[r2SCAN+rVV10] SiSe2 (space group Ibam), -0.75% uniaxial strain along [100]: computed minimum direct band gap = 2.556 eV
[r2SCAN meta-GGA] α-cristobalite GeO2 (space group P41212, #92), -1.6% strain applied along the [110] axis: volume per atom = 15 A^3/atom; vs measured: unstrained GeO2 (P42/mnm): volume = 9.20 Å³/atom (diffraction)
[MACE-MPA-0 (machine-learned potential)] CrFe3 (space group Pmmn): volume per atom = 11 A^3/atom
[DFT-LDA] PtAgCuAl (space group Pmmm) (remark: without LO-TO splitting): highest phonon wavenumber at q = 0 (without LO–TO splitting) = 276 1/cm
[r2SCAN meta-GGA] tetragonal In4NP2As (space group P-4m2, #115), 57% unlike-species pairs, Pmm2 ordering: volumetric mass density = 5.412 g/cc, average nearest-neighbor distance = 2.444 Å
[r2SCAN meta-GGA] monoclinic Nb2Ca2O7: formation energy = -3.2 eV per atom; vs measured: formation enthalpy = -3346 kJ/mol (298.15 K)
[r2SCAN+rVV10] R-Nb2O5 (space group C2/m), -1.5% biaxial strain in the (100) plane: me* = 0.57 mₑ; vs measured: Nb2O5 (α): electron mass = 4 m_e (oxygen-deficient, n-type, Seebeck effect)
[PET-OMat-S (machine-learned potential)] rhombohedral TiCr2CoSe6 (space group R3, #146): volume per atom = 19 A^3/atom